Simulation summary

We ran DFT (r2SCAN) on a (100)-oriented surface of TaSi2C3 (space group I-4m2, No. 119) (film 4.8 angstroms in thickness) and found that its mean distance to the closest neighbouring atom is 1.889 Å, its distance between the top and bottom atomic planes of the slab is 3.558 Å and its separation of the closest pair of atoms is 1.791 Å. When MgZn3Se4 (space group P-43m, No. 215) is calculated with DD-RSH-CAM, the calculated largest eigenvalue gap in the neighborhood of the Fermi level is 3.239 eV and the calculated energy separation between the highest filled and lowest empty states is 3.239 eV. When Hf_Ti (7-fold site) in Ti5Se4 (space group I4/m, No. 87) (1-in-15 replacement) is calculated with hybrid DFT (HSE06), the electronic DOS in a window of about ±0.4 eV centered on the Fermi energy is 0.534 states/eV per atom. When Cd3Zn3Te2S2Se2 (space group Cm, No. 8) is calculated with DFT-PBEsol, the enthalpy of formation is -0.54 eV atom⁻¹. When a (11-20)-oriented surface of 1T-palladium diselenide (film 7.5 angstroms in thickness) is calculated with HISS, the calculated band gap is 0.00 eV. Experimentally, bulk PdSe2 (layered pentagonal, Pbca) has a band gap of 0.5 eV (optical transmission and reflection). We ran HSE06+D3 on a sheet of YSI (space group Pmmn) (2 layers) and found that its cleavage energy is 0.13 J/m2. When neutral Mg_Ga (site 2 of 2) in Mg2Ga (space group P31m, No. 157) (calculated in a cell of 54 atoms) is calculated with DFT (r2SCAN), the average outward displacement of the defect's nearest neighbors is 0.108 Å. When Fe_Zn in ilmenite-type zinc metasilicate (space group R-3, No. 148) (1-in-8 replacement) is calculated with B1WC (remark: doubtful), the calculated largest eigenvalue gap in the neighborhood of the Fermi level is 3.059 eV. When a (10-10)-oriented surface of MgYAl (space group P6_3/mmc, No. 194) (film 8.7 angstroms in thickness) is calculated with r²SCAN+SOC, the electronic DOS in a window of about ±0.2 eV centered on the Fermi energy is 0.965 states/eV per atom. We ran rev-vdW-DF2 on Sb_Te (site 1 of 3) in NbW3S5Te3 (space group P3m1, No. 156) (1-in-12 replacement) (remark: doubtful: it includes the strain energy of another functional's geometry) and found that its energy of substitution is 1.21 eV. When neutral O_i in CaPbTi2O6 (space group Amm2, No. 38) (40-site supercell, all Δμ = 0 relative to the elemental phases) is calculated with MACE-MPA-0+D3(BJ) (machine-learned potential), the energy of formation is 0.75 eV. We ran DFT (r2SCAN) on a (101) slab of Nb5Ga3 (~11 Å thick, outermost Nb replaced by Hf) and found that its electronic DOS in a window of about ±0.2 eV centered on the Fermi energy is 0.798 states/eV per atom. When Hf3Rh4In (space group C2/m, No. 12) is calculated with DFT (r2SCAN), the density is 12.90 g/cm³, the mean distance to the closest neighbouring atom is 2.722 Å and the average distance d_avg from Hf to the 8 nearest atoms is 2.794 Å. When neutral V_O (site 1 of 3) in Ti4O (space group Pmmm, No. 47) (Ti-rich limit, 30-atom supercell) is calculated with DFT-PBEsol, the energy of formation is 0.00 eV. We ran HISS on a (101)-oriented surface of YHf4Ru5 (space group P4/mmm, No. 123) (film 12.7 angstroms in thickness) and found that its calculated band gap is 0.00 eV. When NaAgCl6 (space group P-1, No. 2) is calculated with HSE06+D3(BJ), the calculated largest eigenvalue gap in the neighborhood of the Fermi level is 2.281 eV and the calculated energy separation between the highest filled and lowest empty states is 1.405 eV. When Sn4HgSe5 (space group C2/m) is calculated with hybrid DFT (HSE06), the calculated band gap is 0.00 eV. We ran DFT-PBEsol on Pb_Ga in Y2Co2Ga (space group C2/m, No. 12) (1-in-6 replacement) (remark: doubtful) and found that its M_tot per cell is 5.145 μ_B. When a (110)-oriented surface of TiIrCoSi (space group F-43m, No. 216) (film 8.3 angstroms in thickness) is calculated with DFT-PBEsol (remark: not the ground state), the electronic DOS in a window of about ±0.2 eV centered on the Fermi energy is 0.594 states/eV per atom, the spin polarisation near the Fermi level is 0.62 % and the largest single-site spin moment (m_max) is 0.698 μ_B. We ran r²SCAN+D3(BJ) on ZrSnS3Se (space group Pmn2_1, No. 31) and found that its length of lattice vector a is 3.699 Å, its b-axis length is 6.501 Å and its c lattice constant is 12.01 Å. When a (100)-oriented surface of CsLi2Sb (space group Pmmn, No. 59) (film 9.5 angstroms in thickness) is calculated with hybrid DFT (HSE06), the γ_surf is 0.43 J/m2. We ran PET-OMat-S (machine-learned potential) on neutral V_O in Nb6O (space group C2/m, No. 12) (Nb-rich limit, 28-atom supercell) and found that its energy of formation is 0.24 eV. When the (111) surface of Mn3Rh (space group Pm-3m) (10.3 Å film) is calculated with DFT-PBEsol (remark: doubtful), the magnetic moment per atom is 0.37 Bohr magnetons per atom. When H4Mn2P2SO9 (space group P1, No. 1) (intermediate defect pair) is calculated with vdW-DF-cx (remark: not the ground state), the M_tot per cell is 16 μ_B and the largest single-site spin moment (m_max) is 3.591 μ_B.